chromium in Im-3m, (111)-oriented surface, 7.3 Å thick film by LDA (VWN) → N(E) within ~0.2 eV of EF 0.977 states/eV per atom
alumina in Pbcn, (100)-oriented surface, 3.5 Å thick film by r²SCAN (remark: doubtful: it includes the strain energy of another functional's geometry) → surface energy σ 1.7 J m-2 [expt.: Al2O3 (phase not stated): mean surface energy = 0.905 J/m² (polycrystal)]
YAlN2 in R3m, (11-20)-oriented surface, 5.1 Å thick film by PBEsol (remark: doubtful: it includes the strain energy of another functional's geometry) → surface energy σ 1.2 J m-2
PtNi3Al4 in P4/mmm by SCAN → N(E) within ~0.4 eV of EF 0.385 states/eV per atom
hafnium silicate in F-43m, (110)-oriented surface, 8.7 Å thick film by HSE06@PBE → calculated bandgap 2.5 eV [expt.: bulk HfSiO4 (amorphous): band gap = 6.0 eV]
AlBNP in P-6m2, C-for-N substitution, 1/12 substitution by PBE+D3(BJ) → M_tot per cell 1 μB, largest on-site spin moment 0.372 μB
rhombohedral tungsten disulfide, 2D sheet, 2-layer-thick film by optB88-vdW (remark: doubtful) → IP 5.4 eV [expt.: WS2 (R3m): ionisation energy = 5.74 eV (film, 1 layer)]
Mn2SSe in R-3m, neutral S-site vacancy, calculated in a cell of 28 atoms by PBEsol → average outward relaxation of the first-neighbor shell around the defect -0.181 Å, largest displacement of a host atom 0.184 Å
GaAlSb2 in R3m, (11-20)-oriented surface, 6.5 Å thick film by PBE+D3 → work function Φ 4.8 eV
Mo3InSe3 in P63/m, (0001)-oriented surface, 8.9 Å thick film by r²SCAN → work function Φ 4.5 eV
WGeSi in P4/mmm, Zn-for-Si substitution, x_Zn = 12.5% by PBEsol → N(E) within ~0.4 eV of EF 0.266 states/eV per atom
magnesium metasilicate in C2/m, (100)-oriented surface, 10.3 Å thick film by PBEsol → surface energy σ 1.1 J m-2
GaAlN2 in P4/mmm by LDA (remark: doubtful: it includes the strain energy of another functional's geometry) → E_form -1.1 eV per atom
FeCoNi, (100) film, about 12 Å thick ({0001} on the underlying hexagonal axes) by r²SCAN → N(E) within ~0.2 eV of EF 0.843 states/eV per atom, spin polarisation near the Fermi level -67.84 %, largest on-site spin moment 2.676 μB
Hg3SeTe2 in I-4m2, I substituting for Se, 1 in 5 by r²SCAN → length of lattice vector a 4.621 Å, c lattice constant 19.40 Å, average bond length at the dopant site (4 nearest neighbors) 3.197 Å, relative change in volume per atom 2.832 %
MgTiB4 in P6/mmm, (11-20) surface, 9.0 Å film by LDA → work function Φ 4.7 eV
Sb2SeSI2 in Pmc21 by HSE06@PBE → calculated bandgap 1.9 eV
Ta2WMo2C5 in P3m1, Fe-for-W substitution, 1/4 substitution by vdW-DF-cx (remark: doubtful: it includes the strain energy of another functional's geometry) → substitutional energy 1.4 eV
HAlO2 in Pa-3 by r²SCAN → length of lattice vector a 4.755 Å
bismuth oxysulfide in I4/mmm, (100)-oriented surface, 7.6 Å thick film by SCAN → electron affinity 3.3 eV
Hf2ZrSn3N8 in C2/m by PBEsol → average volume per atom 13 A^3/atom
In4Se3S in Pm by PBE+D3(BJ) → average volume per atom 29 A^3/atom
Ta2O5 in Cmmm, N substituting for O (site 2 of 3), 5% N by PBE0@PBE (remark: doubtful) → calculated largest eigenvalue gap in the neighborhood of the Fermi level 2.867 eV [expt.: undoped Ta2O5 (phase not stated): band gap = 4.2 eV (300 K)]
Hg5SSe4 in R3m by Stillinger-Weber (force field) → average volume per atom 27 A^3/atom
NbW in Cmmm by SevenNet-0 (machine-learned potential) → E_form -0.1 eV per atom
InGaAlN3 in P3m1, (11-20)-oriented surface, 4.9 Å thick film by LDA → calculated bandgap 0.6 eV
Y2TaNbO8 in C2, La-for-Y substitution (site 2 of 2), 1/4 substitution by rSCAN (remark: doubtful: it includes the strain energy of another functional's geometry) → substitutional energy 0.5 eV
TaSnS2 in P63/mmc, neutral C interstitial defect, 32-atom cell, chemical potentials of the pure elements by MACE-MPA-0 (machine-learned potential) → defect formation enthalpy ΔHf 2.5 eV
cesium germanium chloride in R3m by HSE06 → calculated bandgap 2.0 eV
zirconium triselenide in P21/m, La-for-Zr substitution, x_La = 12.5% by r2SCAN+D3(BJ) → length of lattice vector a 5.443 Å, unit cell dimension b 3.816 Å, c lattice constant 9.599 Å, average bond length at the dopant site (8 nearest neighbors) 3.019 Å, relative change in volume per atom 3.170 %
ZrWC2, slab cut parallel to the (11-20) plane, thickness: approx. 9 Å, indexing: ordered cell by PBEsol → N(E) within ~0.2 eV of EF 0.538 states/eV per atom
Li2Co3NbO8 in R-3m, Cd-for-Co substitution, 1/6 substitution by PBE → substitutional energy 1.4 eV